Computed values

Crystal & Space group & System & Method & Remark & Result \\
\hline
Sr7ZnIr16O48 (strontium zinc iridium oxide) & Cm & - & r²SCAN & - & volume 13.9 A^3/atom \\
BaSrSiO4 & P212121 & - & PBEsol ΔSCF, scaled to measurement & - & Ce³⁺ 4f→5d_1 excitation energy 3.48 eV; 5d-to-4f radiative transition energy of trivalent cerium 3.19 eV \\
Fe-Ni compound Fe7Ni2 & P-3m1 & - & r²SCAN & - & bulk modulus B0 186 GPa \\
Y3Cu3P4 (yttrium copper phosphide) & R-3m & - & r²SCAN & - & volume 18.0 A^3/atom \\
Mg26O25 (magnesium oxide) & Pmmm & - & PBEsol & - & formation energy -2.60 eV/atom \\
Nd2Ni2S (neodymium nickel sulfide) & R-3m & (01-15)-oriented surface & r²SCAN & on (01−15), next to Nd and Ni & DFT-r2SCAN reaction barrier for N2 dissociation starting from the free molecule and clean surface 0.11 eV; energy barrier for N2 dissociation from the molecularly adsorbed state (r²SCAN) 0.81 eV; r²SCAN co-adsorption energy of adjacent N2 fragments -0.41 eV \\
La2Pd5Si2 (lanthanum palladium silicide) & P4/mmm & - & r²SCAN & - & volume 18.5 A^3/atom \\
iridium disulfide & P-3m1 & (0001)-oriented surface & r²SCAN & - & E_vac − EF 5.76 eV \\